Calculated properties

compound; space group; system; functional; remark; result; observed
Ni₄In₃Sn₂Sb; P3m1, trigonal; -3.6% biaxial strain in the (0001) plane; CHGNet 0.3.0 (machine-learned potential); -; mean atomic volume 19 Å^3/atom; -
MgZn₆S₇; R3m, rhombohedral; -; r²SCAN; -; harmonic average of the effective mass of holes over crystal directions 0.561 m_e; -
TlTaF₈; Amm2, orthorhombic; -; PBEsol; -; conduction-band effective mass 0.45 m_e; -
MgHfNi₄; F4̄3m, cubic; -2.4% biaxial strain in the (001) plane; LAK; -; electronic density of states near the Fermi level (within about 0.2 eV) 0.654 states/eV per atom; -
Cd3Be2STe4; Cm; -; OFR2; doubtful: it includes the strain energy of another functional's geometry; E_form -0.5 eV/atom; -
wurtzite CdS; P63mc; -; rSCAN; -; harmonic average of the effective mass of holes over crystal directions 0.389 m_e; hole mass 0.8 m_e (wurtzite)
Cs2PtBi2; Cmcm; -; WC; doubtful: it includes the strain energy of another functional's geometry; E_form -0.4 eV/atom; -
cubic BaFeO3; Pm-3m; +1.2% uniaxial strain along [111]; r²SCAN; -; "cell length a 3.951 angstrom; crystallographic density Dx 6.495 g/cm³; mean nearest-neighbour distance 2.136 angstrom; smallest first-neighbour distance of iron 1.975 angstrom; distance from Fe to its farthest first-shell neighbor 1.975 angstrom; average lateral strain -0.232 %"; "unstrained BaFeO3 (cubic perovskite, Pm-3m): a = 3.97 Å (powder); unstrained BaFeO3 (perovskite type): density 6.303 g/cm³ (X-ray cell volume)"
MgFeO2; Pmmm; -; PBEsol; -; "electronic density of states near the Fermi level (within about 0.4 eV) 0.715 states/eV per atom; maximum site-projected spin moment 3.363 μ_B"; -
Cs₂H₂Te; C2/c, monoclinic; -; r²SCAN; -; conduction-band effective mass 0.57 m_e; -
Pd₈Ag; I4/mmm, tetragonal; -; PBEsol+DMFT; -; "largest screened d-shell local moment in the paramagnetic phase 0.105 μ_B; maximum instantaneous local moment of a d shell 0.733 μ_B; mass enhancement m*/m 1.210"; -
CSe₂ (carbon diselenide); Pa3̄, cubic; at 2 GPa; PBEsol; doubtful: it includes the strain energy of another functional's geometry; enthalpy relative to the P42/mnm phase -16.20 meV atom⁻¹; -
MnHfSb₂; P3̄m1, trigonal; -; r2SCAN+SOC; -; total magnetic moment per atom 1.1 μB per atom; -
HgAg₅Zn₂; I4/mmm, tetragonal; -; LDA (VWN); doubtful: the k-mesh, or the interpolation on it, may be too coarse; electronic density of states near the Fermi level (within about 0.2 eV) 0.292 states/eV per atom; -
Ta₃PdAu₂Zn₆; Cmmm, orthorhombic; -; PET-OMat-S (machine-learned potential); -; compression modulus 138 GPa; -
YRu3AlSb; P-6m2; -; PBEsol; -; "crystallographic density Dx 8.415 g/cm³; mean nearest-neighbour distance 2.647 angstrom; cell length a 5.566 angstrom; lattice constant c 3.978 angstrom; average Sb-site bond length (6 nearest neighbors) 2.597 angstrom"; -
Nb₃Pt; Pm3̄n, cubic; on the lattice of Hf3Pt; optPBE-vdW; -; electronic density of states near the Fermi level (within about 0.2 eV) 1.523 states/eV per atom; -
pyrochlore Lu₂Pt₂O₇; -; -2.4% biaxial strain in the (111) plane; PBEsol; -; mean atomic volume 11 Å^3/atom; -
BaSrSb₂O₆; Cm, monoclinic; -; MACE-MPA-0 (machine-learned potential); -; compression modulus 110 GPa; -
Cr4GaTe4Se4; F-43m; on the lattice of Mo4GaTe4Se4; MS1; -; total magnetic moment per atom 0.8 μB per atom; -
GdSH; P4/nmm, tetragonal; -; HSE06; -; maximum site-projected spin moment 6.864 μ_B; -
CrCu₃; Pmmn, orthorhombic; -2% biaxial strain in the (001) plane; PBEsol; -; "distance from Cu to its farthest first-shell neighbor 2.651 angstrom; strain along the (001) plane normal 2.011 %"; -
SnCdTeSe; P4/mmm, tetragonal; -; PBEsol; -; "electronic density of states near the Fermi level (within about 0.2 eV) 0.184 states/eV per atom; mean magnitude of the group velocity on the Fermi surface 7.568 10⁵ m/s"; -
Sc2W; I4/mmm; -; PET-MAD-S 1.6 (machine-learned potential); -; lowest ω_opt(Γ) (< 0 if imaginary) 160.6 cm⁻¹; -